Simulation summary

crystal	symmetry	system	method	remark	theoretical bandgap [eV]	experiment
RuMnAs	P$\bar{6}$2m, hexagonal	(0001) biaxial strain, ε = -1.5%	LAK	-	0.00	-
AgLi2N	P4/mmm	-	HSE06	-	1.28	-
zinc-blende ZnTe	-	-	HSE06@PBE	-	1.90	band gap = 2.26 eV (298 K)
magnesium germanium nitride	P3m1, trigonal	-	GGA-PBE	doubtful: the gap is so narrow that the bands may be crossed or inverted	0.10	MgGeN2 (Pna21): band gap = 4.28 eV (film, optical transmittance)
ordered AlSe$_{0.75}$S$_{0.25}$	P3m1, trigonal	-	GW (G0W0@PBE)	-	2.03	-
rubidium hexafluorostannate	P$\bar{3}$m1, trigonal	-	HSE06@PBE	-	7.48	-
HfTiCN	P4/mmm, tetragonal	(001) biaxial strain, ε = -1%	GGA-PBEsol	-	0.00	-
La2O2Se	P-3m1	+0.5% biaxial strain in the (10-10) plane	HSE06@PBE	-	3.45	-
HfCu$_{2}$GeO$_{6}$	R3, rhombohedral	at a pressure of 4 GPa	LAK	-	0.00	-
3C-silicon carbide	F$\bar{4}$3m, cubic	-	r²SCAN	-	1.71	band gap = 2.3 eV (β, sphalerite, 298 K)
MgNi4S6	R-3	-1.5% uniaxial strain along [0001]	GGA-PBEsol	-	0.00	-
SiGe3	P3m1	+3% biaxial strain in the (0001) plane	B3LYP	doubtful: the step to a band edge, which was taken from another method's bands, may not hold here	0.18	-